Experimentally, LaCoGe (P4/nmm) has a volume of 20.60 Å³/atom (diffraction). HSE06 predicts that LaCoGe (space group P4/nmm) (remark: doubtful) has a volume per atom of 22 Å3/atom.
rVV10 predicts that AlBrI2 (space group Cm) has a volume per atom of 37 Å3/atom.
PBEsol predicts that Sc<sub>2</sub>HfO (space group P6<sub>3</sub>/mmc) has a volume per atom of 17 Å3/atom.
PBEsol predicts that Sc<sub>2</sub>GaN<sub>3</sub> (space group I4/mmm) (+2% (001) biaxial strain) has a volume per atom of 11 Å3/atom.
PBEsol predicts that CaMnCr<sub>4</sub>Se<sub>8</sub> (space group F-43m) (+1% uniaxial deformation along [111]) has a volume per atom of 22 Å3/atom.
AM05+U+SOC predicts that H<sub>4</sub>CuO<sub>2</sub>Br<sub>2</sub> (space group C2/m) (remark: not the ground state) has a maximum site-projected spin moment of 0.627 Bohr magnetons and a largest magnitude of the atomic orbital moment μ<sub>L</sub> of 0.012 Bohr magnetons.
PET-OMat-S (machine-learned potential) gives RuGaGe (space group F-43m) a formation energy of -0.1 eV atom⁻¹.
PBEsol predicts that VPd<sub>2</sub>Ag (space group P4/mmm) has a resistivity ρ at 300 K of 21 μΩ cm.
PET-OMat-S (machine-learned potential) gives TiTa<sub>3</sub>V<sub>2</sub>N<sub>6</sub> (space group R32) a G<sub>H</sub> of 151.9 GPa, a Young's modulus (Voigt–Reuss–Hill average) of 394.6 GPa, a C<sub>11</sub> of 548.1 GPa, a C<sub>12</sub> of 213.3 GPa, a C<sub>13</sub> of 204.0 GPa and a C<sub>33</sub> of 603.3 GPa.
LAK gives ScRhCuMg (space group F-43m) a volume per atom of 17 Å3/atom.
B1WC gives Cs3SeO4H (space group P-43m) a volume per atom of 25 Å3/atom.
MACE-MPA-0 (machine-learned potential) gives Cs<sub>4</sub>RbCuO<sub>2</sub>Se (space group P4/mmm) an incompressibility of 20 GPa.
HSE06 gives Mg<sub>5</sub>CdZn<sub>4</sub>Sn<sub>2</sub> (space group I4/mmm) a volume per atom of 20 Å3/atom.
rev-vdW-DF2 predicts that Al<sub>5</sub>P<sub>2</sub>As<sub>2</sub>Sb (space group Imm2) has a theoretical bandgap energy of 0.7 eV.
r2SCAN+SOC gives MgTaRh<sub>2</sub> (space group I4/mmm) a volume per atom of 15 Å3/atom.
PBEsol+D3(BJ) gives LiSi2P3 (space group Imm2) (+2.25% shear strain between [001] and [100]) a strain energy E<sub>s</sub> of 0.531 meV atom⁻¹ and a τ of 0.630 GPa.